{"compound": "CdSiN₂", "space_group": "#122", "system": "-2.4% biaxial strain in the (001) plane", "method": "SOGGA", "lowest optical phonon at the zone centre (negative if imaginary) [cm⁻¹]": 124.3, "mean electronic relative permittivity": 5.778, "long-wavelength refractive index (mean over directions)": 2.404, "birefringence (extraordinary less ordinary index)": -0.066}
{"compound": "ordered PbSe₀.₈Te₀.₂", "space_group": "#12", "system": "+0.75% uniaxial strain along [001]", "method": "HISS", "computed band gap [eV]": 0.90}
{"compound": "GaAl₅SbAs₅", "space_group": "#156", "method": "SevenNet-l3i5 (machine-learned potential)", "shear modulus (Hill average) [GPa]": 28.31, "Young's modulus (Hill average) [GPa]": 73.28, "elastic constant C11 [GPa]": 98.58, "elastic constant C12 [GPa]": 41.27, "elastic constant C13 [GPa]": 36.13, "elastic constant C33 [GPa]": 110.7}
{"compound": "CaHSCl", "space_group": "#186", "system": "on the lattice of SrHSCl", "method": "DFT-r2SCAN", "mean distance to the nearest neighbour [Å]": 2.127, "mean distance from the Ca site to its 6 nearest neighbours [Å]": 2.914}
{"compound": "Nb₄TiMo", "space_group": "#164", "method": "DFT-HSE06", "bulk modulus [GPa]": 184}
{"compound": "NaIBr₆", "space_group": "#148", "method": "vdW-DF-C09", "formation energy [eV per atom]": -0.95}
{"compound": "scheelite-type BaMoO4", "space_group": "I41/a", "system": "+0.8% uniaxial strain along [100]", "method": "DFT-HSE06", "computed smallest direct gap [eV]": 5.582, "expt.": "unstrained BaMoO4 (scheelite, I41/a): optical gap 4.3 eV (powder, solid-state synthesis at 900 C, crystallite size 154 nm, UV-Vis absorption)"}
{"compound": "Ti₃V₃Al₂C₄", "space_group": "#164", "method": "DFT-r2SCAN", "formation energy [eV per atom]": -0.78}
{"compound": "ordered Ga₀.₈Al₀.₂Sb", "space_group": "#119", "method": "PET-OMAD-S (machine-learned potential)", "bulk modulus [GPa]": 48}
{"compound": "AgZnAsO₄", "space_group": "#82", "system": "+1.5% biaxial strain in the (001) plane, other dimensions held", "method": "DFT-HSE06", "computed band gap [eV]": 2.87}
{"compound": "Ga3AlN3As", "space_group": "P3m1", "system": "+3.6% shear strain between [1-100] and [11-20]", "method": "DFT-PBEsol", "remark": "without LO-TO splitting", "highest zone-center phonon [cm⁻¹]": 621}
{"compound": "BeCu₂SnSeS₃", "space_group": "#1", "method": "DFT-HSE06", "density [g/cm³]": 4.617, "mean distance to the nearest neighbour [Å]": 2.224, "lattice constant a [Å]": 5.396, "lattice constant b [Å]": 5.425, "lattice constant c [Å]": 6.501, "mean distance from Se to its 4 nearest neighbours [Å]": 2.418}
{"compound": "NbMo2Pt", "space_group": "P4/mmm", "method": "TM", "volume [Å³ per atom]": 15.9}
{"compound": "SrCdSi", "space_group": "#119", "method": "rev-vdW-DF2", "computed band gap [eV]": 0.00}
{"compound": "Al₃PAsSb", "space_group": "#8", "method": "CAM-B3LYP", "computed band gap [eV]": 4.30}
{"compound": "CaRu₂Zn₂B", "space_group": "#123", "method": "HISS", "bulk modulus [GPa]": 118}
{"compound": "MgMn₂P₂", "space_group": "#164", "method": "DFT-HSE06", "remark": "doubtful", "formation energy [eV per atom]": -0.53}
{"compound": "AgPbBr₃", "space_group": "#6", "system": "+2.4% biaxial strain in the (001) plane, other dimensions held", "method": "sX-LDA", "computed smallest direct gap [eV]": 3.372}
{"compound": "TaTi₂SiC₄", "space_group": "#156", "system": "-0.8% uniaxial strain along [0001]", "method": "DFT-r2SCAN", "volume [Å³ per atom]": 12.7}
{"compound": "Nb₂Co₃Al", "space_group": "#65", "method": "DFT-PBEsol", "density of states within about 0.2 eV of the Fermi level [states/eV per atom]": 1.024}
{"compound": "NbAuAl₂", "space_group": "#123", "system": "+2% biaxial strain in the (100) plane, other dimensions held", "method": "r²SCAN+SOC", "density of states within about 0.2 eV of the Fermi level [states/eV per atom]": 0.323, "mean Fermi velocity [10⁵ m/s]": 4.820, "energy relative to the unstrained cell [meV/atom]": 13.04, "mean in-plane stress, positive in tension [GPa]": 6.231}
{"compound": "ScCuSSe", "space_group": "#12", "method": "SCAN", "remark": "doubtful: it includes the strain energy of another functional's geometry", "formation energy [eV per atom]": -1.38}
{"compound": "NbRhPtAg", "space_group": "#119", "method": "DFT-r2SCAN", "formation energy [eV per atom]": -0.38}
{"compound": "γ-Ge3N4", "space_group": "Fd-3m", "system": "at 2.5 GPa", "method": "DFT-PBEsol", "lowest optical phonon at the zone centre (negative if imaginary) [cm⁻¹]": 150.4, "mean electronic relative permittivity": 6.840, "long-wavelength refractive index (mean over directions)": 2.615, "birefringence (extraordinary less ordinary index)": 0.000, "expt.": "Ge3N4 (Fd-3m) at ambient pressure: refractive index 2.4 (Brillouin scattering combined with laser ultrasonics)"}
{"compound": "Li₂SOH₂", "space_group": "#31", "method": "N12", "formation energy [eV per atom]": -1.07}
{"compound": "Sc₂MgS₄", "space_group": "#160", "method": "DD-PBE0", "computed smallest direct gap [eV]": 2.812, "expt.": "Sc2MgS4 (Fd-3m): band gap 3.0 eV (powder, 300 K, optical)"}
{"compound": "TiFeIrIn", "space_group": "F-43m", "method": "PET-OMat-S (machine-learned potential)", "remark": "without LO-TO splitting", "highest zone-center phonon [cm⁻¹]": 211}
{"compound": "KAlSeTe", "space_group": "I212121", "method": "DFT-PBEsol", "formation energy [eV per atom]": -0.89}
{"compound": "Pb₂HgSn₃Se₆", "space_group": "#12", "system": "-3% uniaxial strain along [010], other dimensions held", "method": "DFT-r2SCAN", "remark": "doubtful: two programs disagree under PBEsol", "longest distance from Sn to its first shell of neighbours [Å]": 3.435}
{"compound": "Cs₂TiSe₃", "space_group": "#63", "system": "+2% biaxial strain in the (010) plane, other dimensions held", "method": "DFT-PBEsol", "remark": "without LO-TO splitting", "highest zone-center phonon [cm⁻¹]": 351}
{"compound": "Li6SbAs", "space_group": "P-6m2", "system": "1 + 1 superlattice", "method": "PBEsol+D3", "formation energy [eV per atom]": -0.69}
{"compound": "TaPt₂Ni", "space_group": "#119", "method": "r²SCAN+SOC", "density of states within about 0.2 eV of the Fermi level [states/eV per atom]": 0.370, "mean Fermi velocity [10⁵ m/s]": 4.854}